Computed values

BaPbTi2O6 (I4mm); G0W0 with the Bethe-Salpeter equation (from r2SCAN) (remark: estimated for the indirect exciton, with the direct one at 3.35 eV); calculated optical gap E_opt from G_0W_0 plus the Bethe-Salpeter equation: 3.27 eV
Ca3Cd2O5 (Immm); G0W0 with the Bethe-Salpeter equation (from r2SCAN) (remark: estimated for the indirect exciton, with the direct one at 3.10 eV); calculated optical gap E_opt from G_0W_0 plus the Bethe-Salpeter equation: 2.92 eV
alpha-LiAlO2 (R-3m); G0W0 with the Bethe-Salpeter equation (from r2SCAN) (remark: estimated for the indirect exciton, with the direct one at 9.45 eV); calculated optical gap E_opt from G_0W_0 plus the Bethe-Salpeter equation: 9.34 eV
Hf5Sn7O24 (P2, monoclinic); G0W0 with the Bethe-Salpeter equation (from r2SCAN); calculated optical gap E_opt from G_0W_0 plus the Bethe-Salpeter equation: 4.36 eV; lowest G₀W₀-BSE excitation energy at Q = 0: 4.36 eV; calculated excitonic binding energy entering the optical bandgap: 0.27 eV
Sc2IF5 (Cmmm, orthorhombic); G0W0 with the Bethe-Salpeter equation (from r2SCAN); calculated optical gap E_opt from G_0W_0 plus the Bethe-Salpeter equation: 4.02 eV; lowest G₀W₀-BSE excitation energy at Q = 0: 4.02 eV; calculated excitonic binding energy entering the optical bandgap: 1.46 eV
Na3O(N3) (P4/mbm); G0W0 with the Bethe-Salpeter equation (from r2SCAN) (remark: estimated for the indirect exciton, with the direct one at 3.41 eV); calculated optical gap E_opt from G_0W_0 plus the Bethe-Salpeter equation: 3.27 eV
AlSbO4 (P-421m); G0W0 with the Bethe-Salpeter equation (from r2SCAN); calculated optical gap E_opt from G_0W_0 plus the Bethe-Salpeter equation: 4.29 eV; lowest G₀W₀-BSE excitation energy at Q = 0: 4.29 eV; calculated excitonic binding energy entering the optical bandgap: 0.31 eV
Sn2(AsO4)(PO4)(OH)2·2H2O (P-1, triclinic); G0W0 with the Bethe-Salpeter equation (from r2SCAN); calculated optical gap E_opt from G_0W_0 plus the Bethe-Salpeter equation: 5.86 eV; calculated excitonic binding energy entering the optical bandgap: 0.67 eV
TiV2MoO10 (P4/n, tetragonal); G0W0 with the Bethe-Salpeter equation (from r2SCAN); calculated optical gap E_opt from G_0W_0 plus the Bethe-Salpeter equation: 1.97 eV; lowest G₀W₀-BSE excitation energy at Q = 0: 1.97 eV; calculated excitonic binding energy entering the optical bandgap: 0.70 eV
BaLaHOF2 (P4/nmm, tetragonal); G0W0 with the Bethe-Salpeter equation (from r2SCAN) (remark: estimated for the indirect exciton, with the direct one at 4.32 eV); calculated optical gap E_opt from G_0W_0 plus the Bethe-Salpeter equation: 3.78 eV
orthorhombic CaHfO3; G0W0 with the Bethe-Salpeter equation (from r2SCAN); calculated optical gap E_opt from G_0W_0 plus the Bethe-Salpeter equation: 6.37 eV; lowest G₀W₀-BSE excitation energy at Q = 0: 6.37 eV; calculated excitonic binding energy entering the optical bandgap: 0.53 eV
RaO (Fm-3m); G0W0 with the Bethe-Salpeter equation (from r2SCAN); calculated optical gap E_opt from G_0W_0 plus the Bethe-Salpeter equation: 3.24 eV; lowest G₀W₀-BSE excitation energy at Q = 0: 3.24 eV; calculated excitonic binding energy entering the optical bandgap: 0.33 eV
Ca9CdO10 (C2/m, monoclinic); G0W0 with the Bethe-Salpeter equation (from r2SCAN); calculated optical gap E_opt from G_0W_0 plus the Bethe-Salpeter equation: 4.74 eV; calculated excitonic binding energy entering the optical bandgap: 0.75 eV
In3AlO6 (R-3, rhombohedral); G0W0 with the Bethe-Salpeter equation (from r2SCAN) (remark: estimated for the indirect exciton, with the direct one at 3.74 eV); calculated optical gap E_opt from G_0W_0 plus the Bethe-Salpeter equation: 3.58 eV
CaAl2ThO6 (P21/m, monoclinic); G0W0 with the Bethe-Salpeter equation (from r2SCAN); calculated optical gap E_opt from G_0W_0 plus the Bethe-Salpeter equation: 7.03 eV; lowest G₀W₀-BSE excitation energy at Q = 0: 7.12 eV; calculated excitonic binding energy entering the optical bandgap: 0.46 eV
orthorhombic perovskite SrHfO3 (Pnma, orthorhombic); G0W0 with the Bethe-Salpeter equation (from r2SCAN); calculated optical gap E_opt from G_0W_0 plus the Bethe-Salpeter equation: 6.01 eV; lowest G₀W₀-BSE excitation energy at Q = 0: 6.05 eV; calculated excitonic binding energy entering the optical bandgap: 0.54 eV [measured: SrHfO3 (Pnma): band gap 6.1 eV (film, spectroscopic ellipsometry)]
TiSn3O8 (P2/c); G0W0 with the Bethe-Salpeter equation (from r2SCAN); calculated optical gap E_opt from G_0W_0 plus the Bethe-Salpeter equation: 3.82 eV; lowest G₀W₀-BSE excitation energy at Q = 0: 3.82 eV; calculated excitonic binding energy entering the optical bandgap: 0.43 eV
H2SiCO (Pnma, orthorhombic); G0W0 with the Bethe-Salpeter equation (from r2SCAN); calculated optical gap E_opt from G_0W_0 plus the Bethe-Salpeter equation: 6.84 eV; lowest G₀W₀-BSE excitation energy at Q = 0: 6.84 eV; calculated excitonic binding energy entering the optical bandgap: 0.63 eV
LaTiSbO6 (P312, trigonal); G0W0 with the Bethe-Salpeter equation (from r2SCAN) (remark: estimated for the indirect exciton, with the direct one at 4.55 eV); calculated optical gap E_opt from G_0W_0 plus the Bethe-Salpeter equation: 4.39 eV
BaNb2O6 (P-31m, trigonal); G0W0 with the Bethe-Salpeter equation (from r2SCAN) (remark: estimated for the indirect exciton, with the direct one at 4.66 eV); calculated optical gap E_opt from G_0W_0 plus the Bethe-Salpeter equation: 4.39 eV [measured: BaNb2O6 (C2221): band gap 3.77 eV (powder, diffuse reflectance)]
Y2O2(CN2) (P-3m1, trigonal); G0W0 with the Bethe-Salpeter equation (from r2SCAN); calculated optical gap E_opt from G_0W_0 plus the Bethe-Salpeter equation: 5.12 eV; lowest G₀W₀-BSE excitation energy at Q = 0: 5.15 eV; calculated excitonic binding energy entering the optical bandgap: 0.80 eV
RhSn12Ge2TaO32 (Fmmm); G0W0 with the Wannier-Mott model (from r2SCAN) (remark: with the binding by the Wannier-Mott model); calculated optical gap E_opt from G_0W_0 plus the Bethe-Salpeter equation: 1.81 eV
cubic AlN (F-43m, cubic); G0W0 with the Bethe-Salpeter equation (from r2SCAN) (remark: estimated for the indirect exciton, with the direct one at 6.08 eV); calculated optical gap E_opt from G_0W_0 plus the Bethe-Salpeter equation: 5.13 eV [measured: band gap 5.34 eV (zinc blende, indirect)]
Ba2AlTaO6 (Fm-3m); G0W0 with the Bethe-Salpeter equation (from r2SCAN); calculated optical gap E_opt from G_0W_0 plus the Bethe-Salpeter equation: 4.94 eV; lowest G₀W₀-BSE excitation energy at Q = 0: 4.94 eV; calculated excitonic binding energy entering the optical bandgap: 0.85 eV
PbZr31O64 (P-42m); G0W0 with the Bethe-Salpeter equation (from r2SCAN); calculated optical gap E_opt from G_0W_0 plus the Bethe-Salpeter equation: 3.91 eV; calculated excitonic binding energy entering the optical bandgap: 0.59 eV
SiSe2 (I-42d, tetragonal); G0W0 with the Bethe-Salpeter equation (from r2SCAN) (remark: estimated for the indirect exciton, with the direct one at 3.96 eV); calculated optical gap E_opt from G_0W_0 plus the Bethe-Salpeter equation: 3.86 eV [measured: SiSe2 (phase not stated): band gap 2.4 eV]
BiSiAsO5 (P-1, triclinic); G0W0 with the Bethe-Salpeter equation (from r2SCAN); calculated optical gap E_opt from G_0W_0 plus the Bethe-Salpeter equation: 5.03 eV; lowest G₀W₀-BSE excitation energy at Q = 0: 5.06 eV; calculated excitonic binding energy entering the optical bandgap: 1.07 eV
ZrSnO3 (P21/c); G0W0 with the Bethe-Salpeter equation (from r2SCAN) (remark: estimated for the indirect exciton, with the direct one at 3.33 eV); calculated optical gap E_opt from G_0W_0 plus the Bethe-Salpeter equation: 3.23 eV